GGA-PBE run on MoReS4 (space group Cm), sheet, 1 layer finished: N(E) within ~0.2 eV of EF = 0.521 states/eV per atom
SevenNet-l3i5 (machine-learned potential) run on CoPt (space group P2/m) finished: E_form = -0.08 eV/atom [measured: CoPt (P4/mmm): formation enthalpy -25 kJ/mol (thermochemical compilation)]
GGA-PBE run on Li2BaSrF6 (space group P4/mmm) finished: calculated maximum bandgap in the neighbourhood of the Fermi energy = 6.771 eV, calculated occupied-unoccupied gap = 6.771 eV
r²SCAN run on InPd2Sr2 (space group C2/c) finished: E_form = -0.71 eV/atom